First-principles data

At the vdW-DF-C09 level, magnesium replacing lanthanum in RuLaBa2O6 (P-1, #2) (substituted fraction x = 1/4) (remark: not the ground state; doubtful: differences from other cells or methods may come from unequal k-meshes, smearings or other settings) shows a largest spin moment on one atom of 1.714 μB. According to PBEsol, a (001) surface slab of VInO4 (about 7 Å thick, with sulfur in place of the outermost oxygen) (remark: doubtful) has a largest spin moment on one atom of 0.746 μB. According to HSE06, CoRuHfSc (P4mm, #99) (remark: doubtful) has a largest spin moment on one atom of 1.394 μB. At the BEEF-vdW level, FeCl3 (P1) shows a largest spin moment on one atom of 3.657 μB. In the lab, FeCl3 (R-3) shows an ordered moment of 4.3 μB (for Fe, 4.2 K, neutron diffraction). According to r2SCAN+rVV10, a two-dimensional crystal of MoZnF6 (C2/m, #12) (2-layer) has a largest spin moment on one atom of 1.257 μB. According to r2SCAN+rVV10, PtMnBaO6 (P312, #149) has a largest spin moment on one atom of 2.377 μB. According to r2SCAN, the (100) surface of O'3-NaNiO2 (C2/m) (10.0 Å film) has a largest spin moment on one atom of 0.855 μB. According to PBEsol, the neutral chromium self-interstitial in SnCrO4 (I-4m2, #119) (supercell of 30 atoms) (remark: doubtful) has a largest spin moment on one atom of 2.535 μB. According to r2SCAN, a (001) surface slab of InRuO4 (≈8-Å-thick layer, indices in the ordered crystal's lattice basis) (remark: not the ground state) has a largest spin moment on one atom of 1.938 μB. According to r2SCAN, VCsAs2S7 (C2, #5) has a largest spin moment on one atom of 1.815 μB. According to GAM, niobium replacing aluminum (6-fold site) in theta-Al2O3 (substituted fraction x = 1/12) (remark: doubtful: differences from other cells or methods may come from unequal k-meshes, smearings or other settings) has a largest spin moment on one atom of 1.518 μB. According to PBEsol, the GdKTe4 (1 0 0) surface (P4/nbm, #125) (6.7 Å slab) has a largest spin moment on one atom of 6.968 μB. At the HSE06 level, P substituting for Te in FrRb3Te2 (P-4m2) (1 in 8) (remark: doubtful: differences from other cells or methods may come from unequal k-meshes, smearings or other settings) shows a largest spin moment on one atom of 0.323 μB. At the LDA+U level, H4MnO2Cl2 (C2/m) (remark: not the ground state) shows a largest spin moment on one atom of 4.169 μB. According to PBEsol, the NiBaF4 (0 1 0) surface (Cmc21, #36) (14.4 Å slab) has a largest spin moment on one atom of 1.635 μB. According to r2SCAN, phosphorus replacing sulfur in a sheet of GdSI (substituted fraction x = 1/12) has a largest spin moment on one atom of 7.020 μB.